PBEsol gives CuLa2O4 [Cmce] (shear strain of +1.5% between the [001] and [100] directions) a DOS near EF (about ±0.4 eV) of 0.157 states/eV per atom, a strain energy Es of 0.882 meV/atom and a tangential stress of 1.397 GPa.

optB88-vdW predicts that InB3N4 [Amm2] has a hole eff. mass (directional harmonic avg.) of 0.445 m₀.

PET-OMat-S (machine-learned potential) predicts that CoHfSi [Pnma] (under biaxial strain of +2.4% in the (001) plane) has a strain energy Es of 13.52 meV/atom and a mean in-plane stress (negative in compression) of 6.013 GPa.

AM05 predicts that CoZrSi [Pnma] (under biaxial strain of +2.4% in the (010) plane) has a V/N of 14.7 Å^3/atom.

LDA predicts that CuF2 [Cmce] (remark: not the ground state) has a magnetic moment per atom of 0.20 μ_B/atom.

PET-OMAD-S (machine-learned potential) predicts that NbTaN [Cm] has a lowest ω_opt(Γ) (< 0 if imaginary) of 109.2 cm-1.

PBEsol predicts that Cd6MgTe7 [R3m] has a V/N of 34.1 Å^3/atom.

r²SCAN predicts that CrLa2MgO6 [R-3] (under biaxial strain of +1.6% in the (0001) plane) has an εzz (z normal to the (0001) plane) of -1.036 %.

r²SCAN gives Ag2LiF4 [Fd-3m] a computed band-gap energy of 0.00 eV.

LDA gives P2Te3 [C2/m] a bulk elastic modulus of 46 GPa.

r²SCAN gives calcium ferrite-type CaAl2O4 [Pnma] (at 8 GPa) a V/N of 9.1 Å^3/atom. Experimentally, CaAl2O4 (P21/c) at ambient pressure has a volume of 12.76 Å³/atom (diffraction).

r²SCAN gives CoMnV6 [Cmmm] (Cmmm ordering) an enthalpy of formation of -0.09 eV atom⁻¹.